MN15 predicts that AlB$_4$N$_5$ in Imm2 (at 12 GPa) has a calculated minimum direct band gap of 6.465 eV.
HSE predicts that LaCuSnS3 in P21/m (+2% biaxial strain in the (001) plane, other dimensions held) has a calculated minimum direct band gap of 2.257 eV.
r²SCAN+D3(BJ)-ATM predicts that cesium sodium tantalum oxide (Cs$_2$NaTa$_3$O$_9$) in P$\bar{3}$m1 has a calculated minimum direct band gap of 2.459 eV.
HSE predicts that magnesium cadmium zinc oxide (Mg$_4$CdZnO$_6$) in P2/m has a calculated minimum direct band gap of 4.272 eV.
HISS gives ordered In$_{0.25}$Al$_{0.75}$Sb in Pmm2 a calculated minimum direct band gap of 1.916 eV.
HSE gives orthorhombic LiMgN a calculated minimum direct band gap of 3.510 eV. Experimentally, LiMgN (alloy, Fm-3m) has a band gap of 3.2 eV (photoacoustic spectroscopy).
LAK gives cesium lanthanum selenide (CsLaSe$_2$) in R$\bar{3}$m a calculated minimum direct band gap of 2.895 eV.
r²SCAN0 gives chalcostibite CuSbS$_2$ in Pnma a calculated minimum direct band gap of 2.462 eV. As measured, it has a smallest direct gap of 1.45 eV (powder, diffuse reflectance).